NH4H2PO2 (Cmme): calculated and measured properties

Volume. Calculations give 9.87 Å³/atom with PBE, 8.17 Å³/atom with r2SCAN+D4 and 8.08 Å³/atom with r2SCAN+rVV10. Experiment gives 8.55 Å³/atom (173 K, diffraction) and 8.51 Å³/atom (diffraction).

Formation energy. Calculations give -0.791 eV/atom with PBE, -0.856 eV/atom with r2SCAN+D4 and -0.863 eV/atom with r2SCAN+rVV10. In the lab it is -180 kcal/mol, or -0.7806 eV/atom (formation enthalpy, 298 K).

Density. Calculations give 1.69 g/cm³ with r2SCAN+D4, 1.4 g/cm³ with PBE and 1.71 g/cm³ with r2SCAN+rVV10. In the lab it is 1.634 g/cm³ (298 K).